Calculated properties

CoPt2NiSi4 [Pm], Cu substituting for Ni, 1 in 4 by DFT (r2SCAN) → N(E) within ~0.4 eV of EF 0.251 states/eV per atom
Hf4CN2 [I4/mmm] by DFT-LDA → N(E) within ~0.4 eV of EF 0.419 states/eV per atom
MnFe5 [P-3m1], chromium atom occupying an iron lattice site (next to 6 Fe and 2 Mn), doped with 20% chromium by DFT (PBEsol) (remark: doubtful) → N(E) within ~0.4 eV of EF 0.941 states/eV per atom, spin polarization around the Fermi energy 5.24 %, total magnetic moment per cell 8.506 μ_B, largest single-site spin moment (m_max) 2.084 μ_B
Ta2W3Ge2Si8 [Fmm2] by r2SCAN+rVV10 → N(E) within ~0.4 eV of EF 0.236 states/eV per atom
C15 HfZn2 by DFT (r2SCAN) (remark: doubtful) → N(E) within ~0.4 eV of EF 0.853 states/eV per atom
MgLaGa [P31m], neutral La-on-Ga antisite (next to 6 La and 3 Mg), 27-atom cell by DFT (PBEsol) → N(E) within ~0.4 eV of EF 0.687 states/eV per atom
TaWSi4 [P-1] by WC → N(E) within ~0.4 eV of EF 0.242 states/eV per atom
RhNiAs [P4/nmm], neutral arsenic-on-rhodium antisite defect, 24-atom simulation cell by DFT-LDA → N(E) within ~0.4 eV of EF 0.402 states/eV per atom
NbSi5C6 [P3m1], phosphorus atom occupying a carbon lattice site (site 4 of 6), 1/24 substitution by DFT (r2SCAN) → N(E) within ~0.4 eV of EF 0.194 states/eV per atom
cubic Laves phase SrPd2 [Fd-3m], Ag substituting for Pd, 1 in 16 by WC → N(E) within ~0.4 eV of EF 0.431 states/eV per atom
ordered Sn0.5Si1.5GeC [P3m1], indium atom occupying a tin lattice site, 1/4 substitution by DFT (PBEsol) → N(E) within ~0.4 eV of EF 0.132 states/eV per atom
SiMoN2 [P3m1], tin atom occupying a silicon lattice site, doped with 25% tin by DFT (PBE) → N(E) within ~0.4 eV of EF 0.163 states/eV per atom
AlB2-type zirconium diboride, neutral vacant boron site, 24-atom simulation cell by DFT (PBEsol) → N(E) within ~0.4 eV of EF 0.266 states/eV per atom
Mg2In [P-62m] by PW91 → N(E) within ~0.4 eV of EF 0.387 states/eV per atom
zinc-blende Sn0.5Ge0.5 by rev-vdW-DF2 → N(E) within ~0.4 eV of EF 0.084 states/eV per atom
LaAu [Cmcm], ε_biaxial = -0.5%, strain plane (001) by LDA (VWN) → N(E) within ~0.4 eV of EF 0.825 states/eV per atom
HfTi2N3 [P2/m] by DFT (r2SCAN) → N(E) within ~0.4 eV of EF 0.388 states/eV per atom
IrWO5 [Pm] by revPBE → N(E) within ~0.4 eV of EF 0.285 states/eV per atom, largest single-site spin moment (m_max) 0.000 μ_B
Mo2Co2Ni [I4/mmm], Ga substituting for Co, 1 in 10 by DFT (r2SCAN) → N(E) within ~0.4 eV of EF 0.793 states/eV per atom, spin polarization around the Fermi energy -32.49 %, total magnetic moment per cell 18.5 μ_B, largest single-site spin moment (m_max) 1.771 μ_B
AgCuIn4 [I422], neutral vacant indium site, 24-atom simulation cell by DFT (PBE) → N(E) within ~0.4 eV of EF 0.408 states/eV per atom
ordered PdSe1.5S0.5 [P21], bismuth atom occupying a selenium lattice site (site 3 of 3), doped with 8.33% bismuth by rVV10 → N(E) within ~0.4 eV of EF 0.564 states/eV per atom
CuGaS2 (copper gallium sulfide) [Pmn21], neutral vacant sulfur site (next to 1 Cu and 3 Ga), 32-atom simulation cell by DFT (r2SCAN) → N(E) within ~0.4 eV of EF 0.216 states/eV per atom
Hf3Se4Te2 [P-3m1], Br substituting for Te, 1 in 8 by DFT-LDA → N(E) within ~0.4 eV of EF 0.200 states/eV per atom
WC-type tantalum carbide, molybdenum atom occupying a tantalum lattice site, 1/18 substitution by vdW-DF → N(E) within ~0.4 eV of EF 0.687 states/eV per atom
1T-platinum diselenide, neutral interstitial selenium, +1.6% biaxial strain in the (0001) plane, 27-atom supercell by PBE+D3(BJ) → N(E) within ~0.4 eV of EF 0.388 states/eV per atom
TaTiCN [P4/mmm], neutral carbon-on-nitrogen antisite defect, 32-atom simulation cell by DFT (r2SCAN) → N(E) within ~0.4 eV of EF 0.329 states/eV per atom
PtNi3Ge2Si2 [Amm2], zinc atom occupying a nickel lattice site (10-fold site), 1/12 substitution by DFT (PBE) → N(E) within ~0.4 eV of EF 0.370 states/eV per atom
ScNb3Re2 [Cm], zirconium atom occupying a scandium lattice site, 1/6 substitution by rev-vdW-DF2 → N(E) within ~0.4 eV of EF 0.581 states/eV per atom
TaFePtNi [P4mm], Pd substituting for Pt, 25% Pd by DFT (PBEsol) → N(E) within ~0.4 eV of EF 0.958 states/eV per atom, spin polarization around the Fermi energy -39.65 %, total magnetic moment per cell 13.71 μ_B, largest single-site spin moment (m_max) 2.915 μ_B
rock-salt hafnium carbide [Fm-3m] by DFT (PBE) → N(E) within ~0.4 eV of EF 0.140 states/eV per atom, Hill-averaged shear modulus GH 194.4 GPa, VRH Young's modulus 463.7 GPa, C11 527.1 GPa, C12 113.7 GPa, C44 186.6 GPa; vs experimental value: shear modulus 179 GPa (rock salt), Young's modulus 464 GPa, C11 500 GPa (B1 NaCl, 298 K), C12 114 GPa (B1 NaCl, 298 K), C44 180 GPa
Y2Tl5In [I4/mmm], neutral vacant thallium site (next to 2 In, 6 Tl and 4 Y), 32-atom simulation cell by DFT (PBE) → N(E) within ~0.4 eV of EF 0.540 states/eV per atom
Ti4AlC2Sb [P-6m2], Ga substituting for Al, 1 in 4 by DFT (PBE) → N(E) within ~0.4 eV of EF 0.497 states/eV per atom